Calculated properties

Compound, Symmetry, Case, measured, Method, Remark, Result
Mg-Hf-Zr compound MgHf₂Zr, #99, -, -, r2SCAN, -, ΔHf 0.02 eV/atom
cubic magnesium peroxide, -, "B incorporated on the O sublattice, substituted fraction x = 1/32", "MgO2 (Pa-3): optical gap = 4.41 eV (nanostructure, UV-Vis absorption)", BLYP, -, calculated largest eigenvalue gap in the neighborhood of the Fermi level 2.131 eV; calculated gap between the highest occupied and lowest unoccupied levels 0.000 eV
orthorhombic CsO₄I (001), -, film 14.4 angstroms in thickness, -, r2SCAN, -, E_surf 0.12 J/m^2
Ba₅Nb₄O₁₅ (barium niobium oxide), #164, "Mn incorporated on the Nb sublattice (3-fold site), substituted fraction x = 1/4", -, HSE06, "doubtful: the run may have ended in a false, metastable or unconverged electronic or spin state", substitution energy 7.23 eV